Formula, Symmetry, System, lab value, Theory, Remark, Highest optical phonon frequency at Γ [cm-1]
ordered In0.8Ga0.2P0.4Sb0.6, #160, -, -, PET-OMat-S (machine-learned potential), without LO-TO splitting, 291
Ti2Ni, #139, -, -, EAM (force field), without LO-TO splitting, 272
MgRhZn, Amm2, +2% biaxial strain in the (100) plane, -, PET-OMAD-S (machine-learned potential), without LO-TO splitting, 328
Sr3GaO, #221, -, -, PBEsol, without LO-TO splitting, 241
Au3Hg2In3Te8, P-4, -, -, r²SCAN, without LO-TO splitting, 165
ScBiO4, #65, -, -, PBEsol, without LO-TO splitting, 668
Mg2C, Fm-3m, -, -, HSE06, without LO-TO splitting, 418
Sc2YN3, #164, -, -, LDA, without LO-TO splitting, 628
ScTaO4 (scandium orthotantalate), #12, -, -, PBEsol, without LO-TO splitting, 860
Pt3B2, #167, -, -, PBEsol, without LO-TO splitting, 570
chalcopyrite silver thioaluminate, -, under an applied pressure of 0.5 GPa, -, r2SCAN+D3(BJ), without LO-TO splitting, 456
HgZn2SeTe2, #44, +1% [010] uniaxial strain, -, r²SCAN, without LO-TO splitting, 192
wurtzite GaN, P63mc, +3% shear strain between [0001] and [1-100], "unstrained GaN (P63mc): highest zone-centre phonon = 692 cm⁻¹ (300 K, inelastic x-ray scattering)", r²SCAN, without LO-TO splitting, 696
Nb5Cr, #65, -, -, r²SCAN, without LO-TO splitting, 245
La6IrO12, #148, +0.8% [0001] uniaxial strain, -, HSE06, without LO-TO splitting, 699
InS, R-3m, -, "InS (Pnnm): highest zone-centre phonon = 317.6 cm⁻¹ (single crystal, 300 K, Raman scattering)", rVV10, without LO-TO splitting, 276
NbRh2Al3, #123, "biaxial ε∥ = -2%, (001) plane", -, r²SCAN, without LO-TO splitting, 400
AgIn3Sb2Te2, #115, -, -, optB88-vdW, without LO-TO splitting, 170
ordered In0.5Al0.5Sb0.25As0.75, #115, +0.75% [001] uniaxial strain, -, LDA, without LO-TO splitting, 356
Zr2TaIn, #123, -, -, PET-OMat-S (machine-learned potential), without LO-TO splitting, 180
ZrIrP, #216, -, -, PBEsol, without LO-TO splitting, 256
MgYAlGe2, #156, -, -, LDA, without LO-TO splitting, 311
Sr2CrNbO6, #12, -, -, r²SCAN, not the ground state; without LO-TO splitting, 829
ZrNi2Si2, #139, under an applied pressure of 5 GPa, -, PBEsol, without LO-TO splitting, 524